DFT-LDA gives NdPO4 in P21/c a polycrystalline shear modulus G of 66.3 GPa, an isotropic modulus of elasticity E of 171 GPa, an isotropic transverse contraction ratio of 0.292, an elastic constant C11 of 295 GPa, an elastic constant C12 of 76.3 GPa and an elastic constant C13 of 78.7 GPa. Measurements on it find a shear modulus of 61 GPa (monazite) and a Young's modulus of 157 GPa (polycrystal). r2SCANh predicts that delafossite palladium cobalt oxide in R-3m, #166 has a bulk modulus B0 of 237 GPa. Experimentally, CoPdO2 (R-3m) has a bulk modulus of 224 GPa (3-layer polytype, powder, high-pressure XRD to 10 GPa). PBE+D3 predicts that TlGaTe2 in I4/mcm has a ΔHf of -0.35 eV per atom. r2SCAN+D3 gives AlB2-type tantalum diboride in P6/mmm, #191 a polycrystalline shear modulus G of 214 GPa, an isotropic modulus of elasticity E of 527 GPa, an isotropic transverse contraction ratio of 0.230, an elastic constant C11 of 641 GPa, an elastic constant C12 of 148 GPa and an elastic constant C13 of 222 GPa. Experimentally, it has a shear modulus of 228 GPa (powder) and a Young's modulus of 550 GPa. DFT-LDA predicts that diaoyudaoite (sodium β-alumina) has a ΔHf of -3.31 eV per atom. DFT (r2SCAN) predicts that yttrium trichloride in C2/m, #12 has a theoretical Eg (direct) of 5.38 eV. vdW-DF2 gives rutile SnO2 in P42/mnm a ΔHf of -1.73 eV per atom. Experiment gives SnO2 (P42/mnm) a formation enthalpy of -580.7 kJ/mol, or -2.006 eV/atom (tetragonal, 298 K). PBE0 predicts that pyrite-type OsS2 in Pa-3 (on the r2SCAN structure) has a theoretical bandgap of 1.43 eV. When it is measured, the optical gap is 2.0 eV (298 K). HSEsol predicts that haydeeite (Cu3MgO6H6Cl2) has a V/N of 10.5 Å³ per atom. As measured, it has a volume of 10.88 Å³/atom (293 K, diffraction). vdW-DF-cx predicts that trithorium tetranitride in R-3m, #166 has a V/N of 16.6 Å³ per atom. In experiments on it, the volume is 16.96 Å³/atom (diffraction). DFT (r2SCAN) predicts that rock-salt NaBr in Fm-3m has a V/N of 26.3 Å³ per atom. As measured, NaBr (Fm-3m) has a volume of 26.64 Å³/atom (diffraction). B3LYP gives sylvanite (AuAgTe4) a theoretical Eg (direct) of 1.31 eV. optB88-vdW gives thallous selenate in Pnma, #62 a ΔHf of -0.92 eV per atom. Experiment gives it a formation enthalpy of -151 kcal/mol (298 K). r2SCAN+rVV10 gives EuLiPSe4 in Ama2, #40 a lattice parameter a of 9.756 Å, a unit-cell parameter b of 9.840 Å and a c of 7.331 Å. When it is measured, a = 10.559, b = 10.415, c = 6.492 Å (crystal structure refinement, on the paper's own axes). BEEF-vdW predicts that TiBaSi3O9 in P-6c2, #188 has a V/N of 13.8 Å³ per atom. As measured, it has a volume of 13.31 Å³/atom (diffraction). r2SCANh gives Lu7CsS11 in Cmce, #64 a theoretical Eg (direct) of 2.96 eV.